First-principles data

| crystal | space group | case | functional | remark | result | experimental value |
|---|---|---|---|---|---|---|
| Li2YBiTe4 | P2/m | - | PET-OMat-S (machine-learned potential) | - | formation energy -0.91 eV/atom | - |
| VGeSb | I4mm | - | DFT (PBEsol) | - | density of states within about 0.2 eV of the Fermi level 0.597 states/eV per atom; mean Fermi velocity 3.559 10⁵ m/s; shear modulus (Hill average) 82.10 GPa; Young's modulus (Hill average) 200.7 GPa; elastic constant C11 226.2 GPa; elastic constant C12 83.18 GPa | - |
| YRh2NiB | P4/mmm | +2% uniaxial strain along [100], other dimensions held | r2SCAN-L | - | calculated band gap 0.00 eV | - |
| MoNi3 | Pmmm | - | r2SCAN meta-GGA | - | volume 11.7 Å³/atom | MoNi3 (Pmmn): volume 11.90 Å³/atom (diffraction) |
| LiHTe | Ama2 | - | PET-OMAD-S (machine-learned potential) | doubtful: it relaxed to a cell whose proportions differ from the given one's by over 8% | formation energy -0.39 eV/atom | - |
| SnTe2 | P21/c | - | DFT-LDA | - | volume 33.9 Å³/atom | - |
| Ga2Al2PN3 | P3m1 | - | TASK | - | density of states within about 0.2 eV of the Fermi level 0.039 states/eV per atom | - |
| Zn5CdSe6 | P31m | - | WC | - | volume 23.8 Å³/atom | - |